Computed values

* Mn12Ge5 in R32: r2SCAN (remark: the magnetic order is undecided) magnetic moment per atom 0.82 μ_B/atom
* orthorhombic K₂Sn₃O₇ in Pnma: HSE06 calculated direct band gap 3.58 eV
* tetragonal CsTbTe₄ in P4/nbm: HSE06 formation energy per atom -1.11 eV/atom
* MgTi4C3 in R-3m, (0001) surface: r2SCAN E_surf 1.45 J/m^2
* orthorhombic calcium zirconium trioxide in Pnma: PBE0 atomic volume 12.8 Å³ per atom [lab value: volume = 12.87 Å³/atom (diffraction)]
* Sr3TaAs3O in Pnma: r2SCAN K_0 48 GPa
* rhombohedral Sc₃GaS₆ in R3: r2SCAN a-axis lattice thermal conductivity at room temperature (r2SCAN, phonon BTE) 1.37 W/mK, lattice contribution to the thermal conductivity along b at room temperature (Boltzmann transport, r2SCAN meta-GGA) 1.37 W/mK, phonon thermal conductivity along the c axis at room temperature from r2SCAN Boltzmann transport calculations 1.57 W/mK, thermal-conductivity-weighted median phonon mean free path at room temperature from r2SCAN BTE calculations 12.4 nm, direction-averaged phonon thermal conductivity of the isotopically pure crystal at room temperature from the Boltzmann transport equation with r2SCAN 1.44 W/mK, fractional four-phonon contribution to the inverse lifetime of heat-carrying phonons at room temperature from Boltzmann transport theory at the r2SCAN level 14.0 %
* triclinic DySbO₄ in P1̄: HSE06 (remark: 4f levels left out) calculated direct band gap 4.35 eV, calculated band gap with SOC 4.26 eV
* cubic scandium sesquioxide: r2SCAN calculated Kane energy E_P of the lowest direct interband transition 0.00 eV
* orthorhombic CuMnVO₄ in Cmcm: r2SCAN ρ 4.86 g/cm^3, formation energy with respect to competing phases 33 meV per atom, energy of cohesion 5.29 eV/atom
* calcite-type indium(III) borate: r2SCANh, of the electrons alone, at long wavelengths birefringence Δn 0.099, refractive index (RI) 1.818 [lab value: refractive index = 1.7756 (at 589.3 nm, along c, minimum-deviation prism)]
* monoclinic MgCd₂Te₃ in Cc, gap: G0W0: MPB, on r2SCAN with the gap of G₀W₀@r2SCAN shortest anomalous-dispersion wavelength λ_min of a waveguide 837 nm
* Ag3NSeO3 in R3c, (0001) surface: r2SCAN+rVV10 (remark: may be polar) E_surf 0.81 J/m^2
* alpha-BIBO: r2SCAN with independent particles and HSE06's gap V_d 41.3, spread of the absorption onset energy E_onset between polarisations 0.33 eV, ion-clamped dielectric constant within the independent-particle approximation (IPA) 3.14, maximum theoretical power conversion efficiency (PCE) of a solar absorber layer 500 nm thick 0.0 %, linear absorption coefficient at a wavelength of 589 nm 0.00 per μm [lab value: electronic permittivity = 2.9 (monoclinic, single crystal, along b, 300 K, polarized IR reflectivity)]
* rhombohedral MgHgTe₂ in R3m, temperature: 900, carriers: electrons, doping: 19: r2SCAN ratio of the maximum n-type power factor along the best axis to the worst-axis power factor at the same carrier concentration (AMSET, 900 K) 2.3, zT_max (n-type, 900 K, assumed κ_lat) 0.25, conduction-band deformation potential 4.1 eV, ε_inf specified in the AMSET settings 8.5, static relative permittivity supplied to AMSET 13.7
* cubic SrW₄O₁₂ in Im3̄m: Boltzmann equation in r2SCAN relative coherence contribution to the lattice thermal conductivity at room temperature (BTE, r2SCAN) 5.06 %, r2SCAN BTE mode-averaged phonon linewidth normalized by frequency at room temperature 1.37 %
* orthorhombic Zr₂TiC₃ in Immm: r2SCAN ρ 6.07 g/cm^3, formation energy with respect to competing phases 70 meV per atom, energy of cohesion 7.41 eV/atom, density of states at the Fermi level 0.13 per eV per atom
* Ag2GaAlS4 in I-4: r2SCAN's bands fitted to HSE06's (with spin-orbit coupling) HSE06 band gap of the underlying bands, including spin–orbit coupling 2.70 eV
* orthorhombic Tm₄BS₃ in Cmmm: r2SCAN K_0 98 GPa
* tetragonal CdBeS₂ in I4̄2d: r2SCAN's bands fitted to HSE06's (with spin-orbit coupling) HSE06 band gap of the underlying bands, including spin–orbit coupling 3.52 eV
* tetragonal Li₂CaGeO₄ (lithium calcium germanate) in I4̄2m: strained cells' stresses (r2SCAN+rVV10) longitudinal modulus used as AMSET input 172 GPa
* Ba2Zr7O16 in R-3: HSE06, of the electrons alone, at long wavelengths birefringence Δn 0.058, refractive index (RI) 2.072
* cubic HoAlO₃ (holmium orthoaluminate) in Pm3̄m, (110)-oriented surface: r2SCAN (remark: perhaps lowered by a distortion) E_surf 4.54 J/m^2
* triclinic LaNiO₂(O₂) in P1̄: HSE06 HSE06 maximum zone-center phonon frequency without the non-analytical term correction 966 cm^-1, HSE06-calculated scattering efficiency S of the strongest Raman band above 50 cm⁻¹ 1727.7 10⁻⁹ per cm and steradian, HSE06 differential Raman cross section per unit volume summed over all non-LO lines above 50 cm⁻¹ 3846.3 10⁻⁹ per cm and steradian, area of the dominant Raman line normalised to that of the whole spectrum, from the HSE06 hybrid functional 45 %, dominant Raman peak frequency from the HSE06 hybrid functional 966 cm^-1
* tetragonal HoIrSi₃ in I4mm: r2SCAN formation energy per atom -0.82 eV/atom
* orthorhombic dicalcium stannide, temperature: 300: Boltzmann equation in the hybrid HSE06 average lattice thermal conductivity at room temperature from the Boltzmann transport equation (HSE06) 1.39 W/mK, HSE06 Boltzmann-transport lattice thermal conductivity κ_l along the poorest-conducting direction at room temperature 1.24 W/mK, highest-to-lowest directional ratio of lattice thermal conductivity κ_l at room temperature obtained by solving the BTE with HSE06 1.27, mean frequency-normalised phonon linewidth at room temperature from HSE06 Boltzmann transport 2.23 %, proportion of lattice thermal conductivity due to interband phonon tunnelling at room temperature (Boltzmann transport, HSE06) 8.80 %
* orthorhombic Gd₂HfO₅ in Cmcm: HSE06 calculated band gap 5.43 eV
* Ti4Al2ON in P-3m1, (10-10) surface: r2SCAN E_vac − E_F 3.78 eV
* La5AsS4 in I4/mmm: r2SCAN square root of the Fermi-surface average of v_F² 6.83 10⁵ m/s, ħω_p,a 4.74 eV, plasma frequency along the b axis 4.74 eV, c-axis plasma energy ħω_p 4.39 eV
* tetragonal LaHfRh in P4/nmm: r2SCAN ρ 9.59 g/cm^3, formation energy with respect to competing phases -3 meV per atom, density of states at the Fermi level 0.98 per eV per atom
* KInTe2 in I4/mcm, (110) surface: r2SCAN (remark: may be polar) E_surf 0.64 J/m^2
* hexagonal Co₂SbTe₂ in P6₃/mmc: r2SCAN+rVV10 K_0 64 GPa